First-principles data

SrRuPb$_{2}$O$_{6}$ in P2$_{1}$/c, monoclinic, (001)-oriented surface, film thickness 12.4 Å by PBEsol => DOS within ~0.2 eV of E$_{F}$ 0.362 states/eV per atom, spin polarisation of the electronic states near the Fermi level -32.93 %, largest single-site spin moment (m$_{max}$) 1.126 μB
V9Ir in C2/m by PBEsol => elastic Debye temperature θ$_{D}$ 379.6 K
V6AlSn in Pm-3, neutral Al vacancy, 32-atom cell by TASK => DOS within ~0.4 eV of E$_{F}$ 1.135 states/eV per atom
K2UO4 in I4/mmm, (001) surface, 13.2 Å film by HSE12 => theoretical direct gap E$_{g}$,dir 4.652 eV
Ti8AlSb2 in C2/m by PET-MAD-S 1.6 (machine-learned potential) (remark: without LO-TO splitting) => maximum zone-center phonon frequency (no LO-TO splitting) 304 1/cm
Cu$_{2}$GeSSe$_{2}$ in Cm, monoclinic, Ga substituting for Ge, substituted fraction x = 1/5 by SG4 (remark: doubtful: it includes the strain energy of another functional's geometry) => substitution energy E$_{sub}$ -0.90 eV
BaRhTeO$_{6}$, slab cut parallel to the (11$\bar{2}$0) plane, slab thickness of about 8 Å, indexed in the ordered cell, O atoms nearest the surface replaced with Se by r2SCAN (remark: doubtful: the cell isn't fully relaxed) => ionization energy 5.58 eV
Rb$_{2}$ZrCl$_{4}$Br$_{2}$ in I4/m, tetragonal, Hf substituting for Zr, substituted fraction x = 1/4 by HSE06 => theoretical largest energy gap near the Fermi level 4.507 eV, theoretical energy of the lowest unoccupied state relative to the highest occupied state 4.507 eV; vs observed: undoped Rb2ZrCl4Br2 (alloy, Fm-3m): optical gap = 3.78 eV (optical band gap)
Cs$_{2}$NiP$_{2}$S$_{6}$ in P2$_{1}$/c, monoclinic, Rb substituting for Cs, substituted fraction x = 1/8 by PBEsol => total spin magnetic moment of the cell 8 μB, largest single-site spin moment (m$_{max}$) 1.231 μB
In3Ga2As3Sb2 in Imm2, (010) surface, 6.5 Å film by PBEsol => E$_{surf}$ 0.55 J/m2
Ag3Cu7 in R-3m by r2SCAN => E$_{form}$ 0.10 eV/atom
TiCu$_{2}$ in Cmcm, orthorhombic, (100)-oriented surface, film thickness 3.9 Å by r2SCAN => E$_{surf}$ 2.04 J/m2
V$_{2}$MoMn in P4/mmm, tetragonal by r2SCAN => lattice parameter a 4.185 Å, unit-cell parameter c 2.975 Å
ordered HfSb$_{0.5}$As$_{0.25}$P$_{0.25}$ in P$\bar{3}$m1, trigonal by r2SCAN (remark: doubtful) => DOS within ~0.4 eV of E$_{F}$ 0.245 states/eV per atom
Hf$_{2}$ZrNbN$_{4}$ in P$\bar{6}$m2, hexagonal, (11$\bar{2}$0)-oriented surface, film thickness 4.6 Å by PET-MAD-S 1.6 (machine-learned potential) => E$_{surf}$ 2.77 J/m2
Mg$_{2}$Pb$_{5}$Se$_{7}$ in P$\bar{1}$, triclinic by PBEsol => theoretical largest energy gap near the Fermi level 0.447 eV, theoretical energy of the lowest unoccupied state relative to the highest occupied state 0.447 eV
CuTiO$_{3}$ in P$\bar{1}$, triclinic by r2SCAN => largest single-site spin moment (m$_{max}$) 0.662 μB
ordered Sn$_{0.25}$Si$_{0.75}$ in P1, triclinic, neutral missing Sn atom (site 1 of 2), 32 atoms per supercell by r2SCAN => average displacement of first-nearest-neighbor atoms away from the defect site -0.323 Å, maximum change in position of a host atom 0.621 Å
ScNaNbVO$_{7}$ in P1, triclinic by LDA+U (remark: doubtful) => electron band mass 3.01 m_e
Hf$_{2}$N in Pnnm, orthorhombic, (001)-oriented surface, film thickness 8.0 Å by BEEF-vdW (remark: doubtful: it includes the strain energy of another functional's geometry) => E$_{surf}$ 2.43 J/m2
Cr3Si-type Nb$_{3}$Al, Rh substituting for Nb, substituted fraction x = 1/24 by r²SCAN+SOC => substitution energy E$_{sub}$ -1.31 eV
paramontroseite VO$_{2}$ in Pnma, orthorhombic, Cl substituting for O (site 1 of 2), substituted fraction x = 1/16 by MS-B86bl (remark: doubtful: it includes the strain energy of another functional's geometry) => substitution energy E$_{sub}$ 2.28 eV
MgAuBiTe$_{3}$ in P2$_{1}$/m, monoclinic by r2SCAN => lattice parameter a 8.683 Å, lattice parameter b 4.426 Å, unit-cell parameter c 9.603 Å
MgY$_{2}$S$_{3}$, slab cut parallel to the (100) plane, thickness ≈ 8 Å, indexed as {110} in the underlying cubic cell, La substituted for the outermost Y by HSE06 => theoretical band gap E$_{g}$ 0.00 eV